1. Cd3ZnS2Se2 in R3m: PBEsol cell parameter a 4.116 angstrom, c 40.87 angstrom, ρ 5.188 g/cm³, average nearest-neighbour interatomic distance 2.489 angstrom, shortest nearest-neighbor distance 2.314 angstrom
2. RbBSe$_3$ in P2$_1$/c: LDA volume 25.1 Å³/atom; vs experiment: volume = 26.77 Å³/atom (diffraction)